First-principles data

NaInTe₂ (space group I4/mcm) was studied in r2SCANh, where its ΔHf equals -0.78 eV/atom.

Within r2SCAN+rVV10, BaHCl₃ (space group P2₁/c) is found to have a computed band gap of 6.06 eV.

Within r2SCAN+U, Ba₈Ca₈Mo₇TeF₅₆ (space group P1) is found to have a calculated density of 4.49 g/cm3 and a ΔE vs. competing phases of 55 meV/atom.

InGe2SbTe5 (space group P3m1) was studied in r2SCAN+rVV10, where its average volume per atom equals 29.8 Å^3/atom.

Within r2SCAN+rVV10, ScSbO₄ (space group Cmmm) is found to have a net spin moment of 0.00 μB per atom.

Within DD-r2SCANH with spin-orbit coupling, Y₄Zr₃O₁₂ (space group P-1) is found to have a computed band gap of 6.83 eV.

Within r2SCAN+rVV10, Zn(C₂H₇ON₄)(PO₄) (space group P2₁/c) is found to have a B0 of 38 GPa.

Within r²SCAN, MnP-type iron arsenide is found to have an average volume per atom of 14.0 Å^3/atom. In the lab, it shows a volume of 13.81 Å³/atom (diffraction).

A neutral missing nitrogen atom in ordered Hf₀.₅Ti₀.₅N (space group R-3m) (N-rich limit) was studied in r²SCAN, where its ΔEf equals 3.35 eV.

ordered In₀.₅Al₀.₅N (10-10) (space group P3m1) was studied in band alignment in G0W0 (on r2SCAN's bands) (remark: from the mean of two faces 2.1 eV apart), where its IP (G0W0, most stable surface) equals 6.14 eV and its E_vac − E_CBM (G_0W_0) equals 3.78 eV.

Within r2SCAN+rVV10, Nb₅Al₃ (space group I4/mcm) is found to have a Wulff shape elongation of 1, a flatness of the minimum-surface-energy crystal shape of 1.022, a dominant facet family's share of the equilibrium crystal shape (ECS) area of 31 %, a mean specific surface energy of the Wulff polyhedron of 2.54 J/m², an energy of formation of a 5 nm nanocrystal of 0.026 eV/atom and a degree of sphericity of the equilibrium crystal habit of 0.98.

Interstitial H in Hg4BeSe5 (space group I-4) was studied in the study of a defect (r2SCAN+rVV10, against HSE06's band edges), where its defect formation energy E_f (EF at midgap, most favorable chemical potentials) equals 0.93 eV.

Within r²SCAN, Na₂MgTe₂ (space group Ibam) is found to have a computed minimum direct band gap of 2.78 eV.

SrMn₂As₂ (001) (space group I4/mmm) was studied in r²SCAN (remark: may be polar), where its surface energy equals 1.25 J/m².

Sc2MnNi3 (space group R-3m) was studied in r²SCAN, where its net spin moment equals 0.57 μB per atom.

TaCoGe (space group Pnma) was studied in r²SCAN, where its shear modulus of elasticity equals 116 GPa and its modulus of elasticity equals 299 GPa.

calcium tantalum oxynitride (space group Pmc2₁) was studied in HSE06 with spin-orbit coupling where it matters, over all directions, where its electron band mass equals 0.83 m0.

Within r²SCAN, the (114) surface of ScMn2Ga5 (space group I4/mmm) is found to have a r2SCAN E_ads(H₂O, molecular) of -0.86 eV.

Within r2SCAN+U, a neutral missing oxygen atom in LiVSi₂O₆ pyroxene is found to have a vacancy-induced change in total magnetic moment of 0.00 Bohr magnetons.

CaLa₅S₈ (space group I-4) was studied in r2SCAN+rVV10, where its shear modulus of elasticity equals 37 GPa and its modulus of elasticity equals 95 GPa.

The (20-1) surface of Ca3AuSn3 (space group C2/m) was studied in r²SCAN, where its work function φ equals 2.95 eV.

ordered Tl₃Te₁.₅S₀.₅ (space group C2/m) was studied in HSE06, where its computed minimum direct band gap equals 0.63 eV and its computed band-gap energy (incl. SOC) equals 0.00 eV.

Within r2SCAN+rVV10, Y₄IrTe₃ (space group Cmmm) is found to have a calculated density of 6.84 g/cm3, a ΔE vs. competing phases of 56 meV/atom, a cohesion energy of 5.46 eV/atom and a DOS at EF of 0.65 per eV per atom.

Rb₃GeS₃ (space group C2/m) was studied in HSE06, where its computed minimum direct band gap equals 3.36 eV and its computed band-gap energy (incl. SOC) equals 3.30 eV.

Within r2SCAN+rVV10, BaCdGeTe₄ (space group Ama2) is found to have a ΔHf of -0.79 eV/atom.

Within r2SCAN+U, CoTcAs₂O₆ (space group C2/c) is found to have an average volume per atom of 13.2 Å^3/atom.

Within r²SCAN, TaNi (110) (space group Cmcm) (treated as non-magnetic) is found to have a work function φ of 3.71 eV.

Within r²SCAN, Cu₂CoO₃ (space group Pmmn) is found to have a calculated density of 6.44 g/cm3, a ΔE vs. competing phases of 151 meV/atom and a cohesion energy of 4.35 eV/atom.

Within r²SCAN, SrCu2O4 (space group I41/a) is found to have a calculated density of 5.52 g/cm3, a ΔE vs. competing phases of -90 meV/atom and a cohesion energy of 4.46 eV/atom.

MgMo₃S₄ (space group P-1) was studied in r2SCAN+rVV10, where its calculated density equals 5.22 g/cm3, its ΔE vs. competing phases equals -9 meV/atom and its cohesion energy equals 5.01 eV/atom.

ZrTi₂Ga₅ (space group I4/mmm) was studied in r²SCAN, where its average volume per atom equals 16.2 Å^3/atom.

MgIn₂N₂ (space group P6₃/mmc) was studied in the study of doping limits (r2SCAN, against HSE06's band edges), where its p-type doping limit above the VBM equals 0.33 eV, its EC − EF at the n-type doping limit equals -0.52 eV and its max(n-type doping limit below CBM, p-type doping limit above VBM) equals 0.33 eV.